DFT results

GGA-PBEsol gives CoLaAs [I41md] (using the LaRhAs cell parameters) (remark: without LO-TO splitting) a highest optical phonon frequency at Γ of 210 cm^-1. r²SCAN gives GaCuNi2 [P4/mmm] (remark: without LO-TO splitting) a highest optical phonon frequency at Γ of 277 cm^-1. rVV10 gives cinnabar (HgS) [P3221] (-0.8% biaxial strain in the (11-20) plane) (remark: without LO-TO splitting) a highest optical phonon frequency at Γ of 309 cm^-1. Experimentally, unstrained HgS (P3121) has a highest zone-centre phonon of 342 cm⁻¹ (Raman and infrared spectroscopy). HSE predicts that B4PAsSb2 [R3m] (-0.5% uniaxial strain parallel to [11-20]) (remark: without LO-TO splitting) has a highest optical phonon frequency at Γ of 781 cm^-1. r²SCAN gives TlIrTe2 [P-3m1] (on the lattice of KIrTe2) (remark: without LO-TO splitting) a highest optical phonon frequency at Γ of 172 cm^-1. r²SCAN predicts that InAuTe4 [C2/m] (remark: without LO-TO splitting) has a highest optical phonon frequency at Γ of 177 cm^-1. LDA predicts that Cu2PbO3 [Cmmm] (remark: without LO-TO splitting) has a highest optical phonon frequency at Γ of 607 cm^-1. GGA-PBEsol predicts that AgKF2 [R-3m] (remark: without LO-TO splitting) has a highest optical phonon frequency at Γ of 479 cm^-1.